Simulation summary

monoclinic ScTa2NbRe2 (Cm, monoclinic) by PET-OMAD-S (machine-learned potential) -> G_H 63.70 GPa, aggregate Young's modulus Y (VRH) 172.6 GPa, Γ-point frequency of the computational cell's topmost phonon branch 310.6 cm^-1, E_mix (ref. ScNb3Re2 and ScTa3Re2, both Cm) 7.138 meV atom⁻¹
B3 ZnO by PBEsol -> bulk modulus B 145 GPa; vs lab value: ZnO (wurtzite (B4), P63mc): bulk modulus 136 GPa (powder, 300 K, high-pressure XRD)
(100)-oriented tetragonal Ni3Fe surface (I4/mmm, tetragonal), d_slab = 7.0 Å by PBEsol -> density of electronic states g(E) within roughly 0.2 eV on either side of the Fermi level 1.103 states/eV per atom, spin polarization near the Fermi level -68.73 %, highest spin magnetic moment among all atomic sites 2.973 μB
(110)-oriented α-MoSi2 surface (I4/mmm, tetragonal), d_slab = 9.0 Å by PET-MAD-S 1.6 (machine-learned potential) -> γ_surf 2.2 J/m2